compound	symmetry	system	experimental value	theory	result
BiLiO$_2$	C2/c	-	BiLiO2 (Ibam): volume = 14.51 Å³/atom (diffraction)	r2SCAN+D4	cell volume per atom 14 A^3/atom
RbSe$_4$Ta$_2$	P$\bar{6}$m2	-	-	DFT (PBE)	cell volume per atom 27 A^3/atom
rubidium tetrabromopalladate (Rb$_2$PdBr$_4$)	I4/mmm	-	-	r2SCAN+rVV10	ρ 3.94 g/cc; formation energy with respect to competing phases 1 meV per atom; cohesive energy of the solid 3.05 eV per atom
Zr2Al6H	P4/mmm	-	-	r2SCAN meta-GGA	formation enthalpy -0.3 eV per atom
CP$_2$Ti$_6$	C2/m	-	-	r2SCAN meta-GGA	ρ 4.73 g/cc; formation energy with respect to competing phases 22 meV per atom; cohesive energy of the solid 5.75 eV per atom; density of states at the Fermi level 0.70 per eV per atom
magnesium gallate (MgGa$_2$O$_4$)	R3m	-	-	r2SCAN meta-GGA	formation enthalpy -2.4 eV per atom
niobium dioxide bromide (NbO$_2$Br)	Pnma	(100) surface	-	r2SCAN+rVV10	ionization energy (IE) calculated with a semilocal XC functional 7.41 eV; semilocal electron affinity χ = E$_{vac}$ − E$_C$ 5.43 eV
Hg2CdZnS4	Pm	-	-	r2SCAN+rVV10	ρ 6.18 g/cc; cohesive energy of the solid 2.62 eV per atom